Simulation summary

Within DFT (r2SCAN), YAgMo<sub>2</sub>O<sub>8</sub> (P-1) is found to have a conduction-band effective mass at 26° from [110] of 1.1 m₀, a conduction-band effective mass at 20° from [1−11] of 1.9 m₀ and a conduction-band effective mass at 23° from [10−1] of 7.5 m₀.
Within DFT (r2SCAN), CaYNi<sub>2</sub>Al<sub>4</sub> (Amm2) is found to have a formation energy of -0.58 eV atom⁻¹.
CaMg9Pd3 (C2/m) was studied in DFT (r2SCAN), where its interband part of Im ε(ω) at a photon energy of 3 eV equals 5.5 and its interband part of Im ε(ω) at a photon energy of 5 eV equals 2.8.
Ag<sub>2</sub>SiP<sub>2</sub> (I-42d) was studied in DFT (r2SCAN), where its G equals 41.0 GPa, its elastic modulus (E) equals 108 GPa, its ν equals 0.31, its ρ<sub>calc</sub> equals 5.53 g/cm³, its incompressibility K equals 94.3 GPa and its A<sub>U</sub> equals 0.41.
Within DFT (r2SCAN), TiV (P2<sub>1</sub>/m) is found to have a first-neighbor distance r(Ti–V) of 2.65 angstrom, a distance between nearest titanium atoms of 2.68 angstrom and a distance between nearest vanadium atoms of 2.69 angstrom.
CsLiHg<sub>2</sub>Cl<sub>6</sub> (R-3) was studied in r2SCAN with spin–orbit coupling, where its SOC-induced valence-band spin splitting equals 0.00 meV, its k-linear spin-splitting coefficient of the valence band equals 0.00 eV Å, its conduction-band spin splitting equals 0.00 meV and its conduction-band spin-splitting coefficient α equals 0.00 eV Å.
V<sub>2</sub>MoCr<sub>8</sub> (C2/m) was studied in DFT (r2SCAN) (remark: metallic, and in good metals electrons carry most of the heat), where its bulk/shear modulus ratio equals 1.23, its longitudinal elastic wave velocity (v<sub>l</sub>) equals 5.95 km/s, its v<sub>t</sub> equals 3.72 km/s, its v<sub>m</sub> equals 4.10 km/s, its Debye temperature equals 516 K and its glass limit of κ<sub>lat</sub> equals 1.3 W m-1 K-1.
InGeS3 (C2/m) was studied in r2SCAN+rVV10, where its 3p orbital population per S atom (occupied states) equals 4.5 and its occupied S 3p band center relative to the valence band maximum equals -3.10 eV.
LaRhGeF (P4/nmm) was studied in DFT (r2SCAN), where its N_5d(E<sub>F</sub>) of La in states/(eV·La atom) equals 0.88, its N_4f(E<sub>F</sub>) of La in states/(eV·La atom) equals 0.22, its N_4d(E<sub>F</sub>) of Rh in states/(eV·Rh atom) equals 0.45, its N_4s(E<sub>F</sub>) of Ge in states/(eV·Ge atom) equals 0.007, its N_4p(E<sub>F</sub>) of Ge in states/(eV·Ge atom) equals 0.37 and its N_2p(E<sub>F</sub>) of F in states/(eV·F atom) equals 0.046.
Within DFT (r2SCAN), BaCa<sub>2</sub>Pt<sub>2</sub> (Cmc2<sub>1</sub>) is found to have a total DOS at the Fermi energy calculated with SOC of 0.31 per eV per atom.
Within hybrid DFT (HSE06), SnI<sub>4</sub> (P-43m) is found to have a calculated minimum direct band gap of 1.69 eV, a calculated E<sub>g</sub> (with SOC) of 1.37 eV and a calculated minimum vertical band gap in the presence of SOC of 1.37 eV. When SnI4 (Pa-3) is measured, the optical gap is 2.6 eV (film, UV-vis absorption).
Within DFT (r2SCAN), RuRh<sub>2</sub>Pd<sub>2</sub> (P-3m1) is found to have a G of 97.5 GPa, an elastic modulus (E) of 258 GPa, a ν of 0.32, a ρ<sub>calc</sub> of 12.2 g/cm³, an incompressibility K of 241 GPa and an A<sub>U</sub> of 0.97.
Within r2SCAN shifted to the HSE06 gap, LiBaNpO5 (C2/c) is found to have a photon energy at which the direct absorption coefficient reaches 1 μm⁻¹ of 3.41 eV, a calculated energy difference ΔE (absorption onset minus band gap) of 0.37 eV, a photon energy at which the direct absorption coefficient reaches 10 μm⁻¹ of 4.09 eV, an α<sub>direct</sub> at λ = 589 nm of 0.00 per μm and a maximum theoretical PV efficiency for a 0.5-micrometer-thick absorber (direct absorption only) of 1.4 %.
Within DFT (r2SCAN), BaPd<sub>2</sub>S<sub>3</sub> (P4<sub>1</sub>2<sub>1</sub>2) is found to have an energy separation between the two highest valence bands of 0.05 eV.
Within r2SCAN+rVV10, the 119Sn Mössbauer spectrum of Sc6SnTe5 (C2/m) is found to have an isomer shift at Sn nuclei (CaSnO<sub>3</sub> or SnO<sub>2</sub> standard) of 1.86 mm/s and a tin quadrupole splitting Δ of 0.03 mm/s.
Within r2SCAN+rVV10, Hg<sub>2</sub>GeSe<sub>4</sub> (I-4) is found to have a conduction-band effective mass of 0.10 m₀.
Pd<sub>4</sub>Ag<sub>3</sub>Ga (I4/mmm) was studied in DFT (r2SCAN), where its mean Bader effective charge Q<sub>B</sub> of Pd equals -0.23 e, its mean Bader effective charge Q<sub>B</sub> of Ag equals 0.09 e and its mean Bader effective charge Q<sub>B</sub> of Ga equals 0.64 e.
Within DFT (r2SCAN), Mg<sub>8</sub>Rh<sub>2</sub>Cu (C2/m) is found to have a rhodium electric field gradient (V<sub>zz</sub>) of -0.87 ×10²¹ V/m², an asymmetry parameter of the electric field gradient at Rh of 0.85, a copper electric field gradient (V<sub>zz</sub>) of -1.76 ×10²¹ V/m², an asymmetry parameter of the electric field gradient at Cu of 1, a size of the Cu NMR quadrupolar coupling C<sub>Q</sub> of 9.35 MHz and a highest ν<sub>NQR</sub>(Cu) of 5.40 MHz.
MnSbF<sub>2</sub> (R-3m) was studied in r2SCAN+U+rVV10, where its DOS at the Fermi level equals 0.22 per eV per atom.
Ba<sub>2</sub>Fe<sub>3</sub>F<sub>10</sub> (P2<sub>1</sub>/c) was studied in r2SCAN+U, where its normalized volume derivative of the magnetic moment, (V/M)(dM/dV) equals 0.03 and its incompressibility K equals 65.4 GPa.
AuSbAs2 (C2/m) was studied in DFT (r2SCAN), where its 4s orbital population per As atom (occupied states) equals 1.8, its occupied As 4s band centre relative to E<sub>F</sub> equals -11.14 eV, its 4p orbital population per As atom (occupied states) equals 3.3 and its occupied As 4p band centre relative to E<sub>F</sub> equals -3.94 eV.
Within r2SCAN+U, YVO<sub>3</sub> (Imma) is found to have an avg. Bader vol. (Y) of 12.6 Å3, an avg. Bader vol. (V) of 7.6 Å3 and an avg. Bader vol. (O) of 12.2 Å3.
Within DFT (r2SCAN), Sr<sub>2</sub>Au<sub>4</sub>InGa<sub>3</sub> (P-4m2) is found to have a real permittivity ε′ at 633 nm of -13 and an imaginary part of the dielectric constant at a wavelength of 633 nm of 21.
Within DFT (r2SCAN), TbZn (Pm-3m) is found to have a total magnetic moment without the 4f contribution of 0.26 μB per formula unit, a magnetisation excluding the 4f contribution of 0.068 T and a spin polarization P at E<sub>F</sub> (%, excl. 4f moments) of 11.
Within DFT (r2SCAN), RhBe (Pm-3m) is found to have a plasma energy ħω_p of 8.86 eV, an rms electron group velocity at E<sub>F</sub> of 7.15 ×10⁵ m/s and a figure of merit ρ<sub>0λ</sub> of 5.47 ×10⁻¹⁶ Ω m².
Pd4Pt3Cu2 (C2/m) was studied in DFT (r2SCAN), where its first-neighbor distance r(Pd–Cu) equals 2.60 angstrom, its distance between nearest platinum atoms equals 2.68 angstrom and its first-neighbor distance r(Pd–Pt) equals 2.71 angstrom.
Within DFT (r2SCAN), Lu<sub>2</sub>O<sub>2</sub>(CO<sub>3</sub>) (Cmcm) is found to have a first-neighbor distance r(C–O) of 1.26 angstrom and a first-neighbor distance r(Lu–O) of 2.22 angstrom.
Within hybrid DFT (HSE06), Cs3TlNp2O9 (P-3m1) is found to have a calculated minimum direct band gap of 2.22 eV, a calculated E<sub>g</sub> (with SOC) of 1.84 eV and a calculated minimum vertical band gap in the presence of SOC of 1.84 eV.
AgCuHgSiSe<sub>4</sub> (I-4) was studied in DFT (r2SCAN), where its electronic band gap at the r2SCAN level without SOC equals 0.17 eV.
Within DFT (r2SCAN), LaPtCu4 (P-6m2) is found to have a formation energy of -0.38 eV atom⁻¹.
Na<sub>3</sub>CdIn<sub>3</sub>Br<sub>8</sub> (R-3m) was studied in r2SCAN+rVV10, where its mean atomic volume equals 31.5 Å^3/atom.
Within DFT (r2SCAN), Pb2MnPaS5 (Cmc21) is found to have a Pa magnetic moment of 0.86 μ_B.